Simulation summary

PET-OMat-S (machine-learned potential) predicts that CaMnSSe in Cm, No. 8 (-1.6% uniaxial strain along [100]) has an energy relative to the unstrained cell of 1.252 meV/atom and a uniaxial stress, positive in tension of -1.192 GPa.
PBEsol gives InNbO₂S₂ in P2₁, No. 4 (+0.8% biaxial strain in the (001) plane) an energy relative to the unstrained cell of 0.840 meV/atom and a mean in-plane stress, positive in tension of 1.282 GPa.
LDA gives SnSiGe2 in Cm a shortest distance from Sn to its first shell of neighbours of 2.567 Å and a longest distance from Sn to its first shell of neighbours of 2.622 Å.
LDA gives Cd₃ZnN in Pm3̄m, No. 221 a density of states within about 0.2 eV of the Fermi level of 0.496 states/eV per atom.
PBEsol predicts that BaPbZr₂O₆ in P4/mmm, No. 123 (-1.5% uniaxial strain along [110]) has a volume of 14 Å³/atom.
PET-MAD-S 1.6 (machine-learned potential) predicts that TiO2(B) in C2/m (+1.5% uniaxial strain along [010]) has an energy relative to the unstrained cell of 1.874 meV/atom and a uniaxial stress, positive in tension of 3.354 GPa.
LDA predicts that ordered SnS₁.₇₅Se₀.₂₅ in R3m, No. 160 (-2.4% biaxial strain in the (10-10) plane) has a volume of 22 Å³/atom.
rVV10 gives Sc₂Ge₂Se₂S₃ in P3m1, No. 156 (-0.5% biaxial strain in the (0001) plane) a strain normal to the (0001) plane of 0.363 %.
LDA predicts that half-Heusler NbCoSb has a lowest optical phonon at the zone centre (negative if imaginary) of 203.4 cm⁻¹.
PBE predicts that W₂TeO₉ in Cmmm, No. 65 (-3.6% uniaxial strain along [100]) has a lattice constant a of 7.166 Å, a lattice constant b of 12.89 Å, a lattice constant c of 3.830 Å, a density of 6.001 g/cm³, a mean distance to the nearest neighbour of 1.898 Å and a shortest distance from Te to its first shell of neighbours of 1.915 Å.
PBEsol predicts that Ti3Pt in Pm-3n (+3% uniaxial strain along [111]) has a calculated band gap of 0.0 eV. In the lab, unstrained Ti3Pt (Pm-3n) shows a band gap of 0 eV (a metal, no gap).
LDA predicts that inverse Heusler Fe₂NiSi (at 15 GPa) has a net magnetic moment of 1.0 μB/atom. As measured, Fe2NiSi (inverse Heusler, Hg2CuTi type, F-43m) at ambient pressure has a saturation moment per atom of 1.025 μB (SQUID magnetometry).
SCAN gives ZrSiC2 in P63mc a hole mass (harmonic mean over directions) of 0.733 m_e.
SevenNet-l3i5 (machine-learned potential) predicts that MgGaCH in P4/mmm, No. 123 has a volume of 11 Å³/atom.
SevenNet-0+D3(BJ) (machine-learned potential) predicts that ordered Rb₀.₅Li₀.₅S in P3m1, No. 156 has a lowest optical phonon at the zone centre (negative if imaginary) of -100.1 cm⁻¹.
TPSS gives WMo3 in Pmma (+3.6% uniaxial strain along [001], other dimensions held) a density of states within about 0.2 eV of the Fermi level of 0.580 states/eV per atom.
MACE-MPA-0 (machine-learned potential) gives CoNiCu4 in R-3m a volume of 14 Å³/atom.
PBEsol predicts that Rb₄NCl in C2/m, No. 12 (-3.6% biaxial strain in the (001) plane, other dimensions held) has a mean distance to the nearest neighbour of 2.865 Å, a shortest distance from N to its first shell of neighbours of 2.760 Å and a longest distance from N to its first shell of neighbours of 2.860 Å.
PET-OMat-S+D3(BJ) (machine-learned potential) gives arsenic pentafluoride in I4/m, No. 87 a volume of 14 Å³/atom. Experiment gives AsF5 (P63/mmc) a volume of 15.42 Å³/atom (diffraction).
PBE gives β-brass (CuZn) in Pm3̄m, No. 221 a volume of 13 Å³/atom. Measurements on CuZn (Pm-3m) find a volume of 12.77 Å³/atom (diffraction).
r²SCAN gives cubic La2O3 in Ia-3 (+2.4% biaxial strain in the (111) plane, other dimensions held) an energy relative to the unstrained cell of 16.84 meV/atom and a mean in-plane stress, positive in tension of 5.745 GPa.
PBEsol predicts that copper cobalt tin sulfide in C2, No. 5 has a volume of 19 Å³/atom. In the lab, Cu2CoSnS4 (I-42m) shows a volume of 19.63 Å³/atom (diffraction).
LDA predicts that MgLa₂Ge₂ in P4/mbm, No. 127 has a density of states within about 0.2 eV of the Fermi level of 0.385 states/eV per atom.
PBEsol gives Ta5N6 in P63/mcm (+2% biaxial strain in the (0001) plane) an energy relative to the unstrained cell of 16.20 meV/atom and a mean in-plane stress, positive in tension of 11.62 GPa.